{"compound": "SnGeO4", "space_group": "Cmmm, no. 65", "system": "+1.5% uniaxial strain along [100]", "method": "PBEsol", "remark": "without LO-TO splitting", "highest zone-center phonon [cm-1]": 762}
{"compound": "Ga4PN3", "space_group": "P-43m", "method": "PBE", "remark": "without LO-TO splitting", "highest zone-center phonon [cm-1]": 534}
{"compound": "MnGa2Si", "space_group": "Fm-3m, no. 225", "method": "PBEsol", "remark": "not the ground state; without LO-TO splitting", "highest zone-center phonon [cm-1]": 175}
{"compound": "rock-salt NbC", "space_group": "Fm-3m", "method": "PBE", "remark": "without LO-TO splitting", "highest zone-center phonon [cm-1]": 518, "expt.": "zone-centre TO phonon = 17 THz (zone-centre optical mode, TO and LO not distinguished)"}
{"compound": "ZrSiO4", "space_group": "P4/nbm, no. 125", "method": "PBEsol", "remark": "without LO-TO splitting", "highest zone-center phonon [cm-1]": 892, "expt.": "ZrSiO4 (zircon, tetragonal, I41/amd): highest zone-centre phonon = 1008 cm⁻¹ (Raman spectroscopy)"}
{"compound": "CuO", "space_group": "P42/mmc", "system": "+4.5% shear strain between [110] and [001]", "method": "PBE", "remark": "without LO-TO splitting", "highest zone-center phonon [cm-1]": 515, "expt.": "unstrained CuO (monoclinic tenorite, C2/c): highest zone-centre phonon = 633.5 cm⁻¹ (powder, in situ Raman)"}
{"compound": "Ge2ZrHfO6", "space_group": "P4/mmm, no. 123", "method": "SevenNet-l3i5 (machine-learned potential)", "remark": "without LO-TO splitting", "highest zone-center phonon [cm-1]": 794}
{"compound": "CdCO3", "space_group": "R-3c, no. 167", "system": "on the lattice of MgCO3", "method": "PBE", "remark": "without LO-TO splitting", "highest zone-center phonon [cm-1]": 1537}
{"compound": "Y2PF3", "space_group": "Cmmm, no. 65", "method": "PET-MAD-S 1.6 (machine-learned potential)", "remark": "without LO-TO splitting", "highest zone-center phonon [cm-1]": 506}
{"compound": "SnAlSr", "space_group": "P-6m2, no. 187", "method": "r²SCAN", "remark": "without LO-TO splitting", "highest zone-center phonon [cm-1]": 325}
{"compound": "MgSnN2", "space_group": "P3m1", "method": "r²SCAN+D3(BJ)", "remark": "without LO-TO splitting", "highest zone-center phonon [cm-1]": 675}
{"compound": "tetragonal ZrOS", "space_group": "P4/nmm", "method": "PBE", "remark": "without LO-TO splitting", "highest zone-center phonon [cm-1]": 550}
{"compound": "Zn3MgS3Te", "space_group": "P3m1, no. 156", "system": "+1.5% uniaxial strain along [11-20]", "method": "PBEsol", "remark": "without LO-TO splitting", "highest zone-center phonon [cm-1]": 360}
{"compound": "Ta2LiCsO6", "space_group": "Pmm2, no. 25", "method": "SevenNet-0+D3(BJ) (machine-learned potential)", "remark": "doubtful: it relaxed to a cell whose proportions differ from the given one's by over 8%; without LO-TO splitting", "highest zone-center phonon [cm-1]": 880}
{"compound": "RuNiAl2", "space_group": "P4/mmm", "method": "PBEsol", "remark": "without LO-TO splitting", "highest zone-center phonon [cm-1]": 392}
{"compound": "Ga6PAs5", "space_group": "P3m1", "method": "PBEsol", "remark": "without LO-TO splitting", "highest zone-center phonon [cm-1]": 358}
{"compound": "Nb2ScKO6", "space_group": "P4/mmm, no. 123", "method": "r²SCAN", "remark": "without LO-TO splitting", "highest zone-center phonon [cm-1]": 787}
{"compound": "t-ZrO2", "system": "+1% uniaxial strain along [001]", "method": "CHGNet 0.3.0 (machine-learned potential)", "remark": "without LO-TO splitting", "highest zone-center phonon [cm-1]": 587, "expt.": "unstrained ZrO2 (tetragonal, P42/nmc): highest zone-centre phonon = 648 cm⁻¹ (powder, Raman spectroscopy)"}
{"compound": "anatase TiO2", "space_group": "I41/amd", "system": "+2% biaxial strain in the (001) plane", "method": "GFN1-xTB (tight binding)", "remark": "without LO-TO splitting", "highest zone-center phonon [cm-1]": 496, "expt.": "unstrained TiO2 (anatase, I41/amd): highest zone-centre phonon = 639 cm⁻¹ (powder, Raman)"}
{"compound": "Al2YSi2", "space_group": "P-3m1, no. 164", "system": "at 8 GPa", "method": "r²SCAN", "remark": "without LO-TO splitting", "highest zone-center phonon [cm-1]": 427}
{"compound": "TaScO4", "space_group": "Cmc2_1, no. 36", "method": "MACE-MPA-0 (machine-learned potential)", "remark": "without LO-TO splitting", "highest zone-center phonon [cm-1]": 955}
{"compound": "CuTi", "space_group": "R-3m, no. 166", "method": "EAM (force field)", "remark": "doubtful: it relaxed to a cell whose proportions differ from the given one's by over 8%; without LO-TO splitting", "highest zone-center phonon [cm-1]": 283}
{"compound": "ZnHgS2", "space_group": "P4/mmm, no. 123", "method": "PET-OMAD-S (machine-learned potential)", "remark": "without LO-TO splitting", "highest zone-center phonon [cm-1]": 300}
{"compound": "ScLaO3", "space_group": "I4/mcm, no. 140", "method": "PBE", "remark": "without LO-TO splitting", "highest zone-center phonon [cm-1]": 716}